| Formula | Space group | Case | observed | Theory | Remark | Result |
|---|---|---|---|---|---|---|
| NiAs-type MoN | P63/mmc | +2% biaxial strain in the (0001) plane | unstrained MoN (hexagonal, ordered, P63mc): band gap 0 eV (a metal, no gap) | revTPSS | - | calculated band gap 0.00 eV |
| hexagonal B2NSb | P-6m2 | - | - | DFT (LDA) | - | volume 14.5 Å³/atom |
| orthorhombic PbCd2SSe2 | Imm2 | - | - | PET-OMat-S (machine-learned potential) | without LO-TO splitting | highest zone-center phonon 234 cm-1 |
| monoclinic ordered Zr0.5Ti0.5Se2 | P2/m | - | volume 23.13 Å³/atom (diffraction) | PBE+D3(BJ) | - | volume 22.4 Å³/atom |
| trigonal Zr3Mo2CrN6 | P3m1 | - | - | PW91 | not the ground state | density of states within about 0.4 eV of the Fermi level 0.432 states/eV per atom; spin polarisation near the Fermi level 9.37 %; largest spin moment on one atom 2.191 μB |
| cubic silver oxide | - | - | band gap 1.4 eV | DFT-r2SCAN | - | calculated smallest direct gap 0.239 eV |
| hexagonal ordered Ta0.5Nb0.5Co3 | P-6m2 | uniaxial strain ε = -0.75% along [11-20] | - | rSCAN | - | density of states within about 0.2 eV of the Fermi level 0.856 states/eV per atom |
| trigonal WSSe | P-3m1 | -1% (0001) biaxial strain | - | PBE+D3(BJ) | - | strain normal to the (0001) plane 0.362 % |
| orthorhombic BaZrSi2 | Amm2 | - | - | DFT-PBEsol | - | density of states at the Fermi level 0.624 states/eV per atom; mean Fermi velocity 3.226 10⁵ m/s |
| tetragonal K2Ca2AsP | P4mm | - | - | DFT-PBE | - | volume 32.9 Å³/atom |
| rhombohedral ordered Ba0.75Sr0.25Si2 | R32 | +1.6% (11-20) biaxial strain | - | DFT-PBEsol | - | energy relative to the unstrained cell 4.650 meV/atom; mean in-plane stress, positive in tension 1.915 GPa |
| cubic mercuric fluoride (HgF2) | Fm-3m | at p = 5 GPa | HgF2 (Fm-3m) at ambient pressure: volume 14.17 Å³/atom (diffraction) | DFT (LDA) | - | volume 13.1 Å³/atom |
| cubic Mo2Ni | Fm-3m | at p = 3 GPa | - | DFT (LDA) | - | density of states within about 0.2 eV of the Fermi level 1.224 states/eV per atom; mean Fermi velocity 3.665 10⁵ m/s |
| Sc4InAlN6 | C2/m | -2% uniaxial strain along [001] | - | DFT-r2SCAN | without LO-TO splitting | highest zone-center phonon 711 cm-1 |
| alpha-quartz silica | P3_221 | +1.5% (11-20) biaxial strain | - | DFT-PBEsol | doubtful | hole mass (harmonic mean over directions) 3.665 m_e |
| orthorhombic PAsO4 | Pnma | -2% (100) biaxial strain | - | HSE06@PBE | - | calculated smallest direct gap 6.540 eV |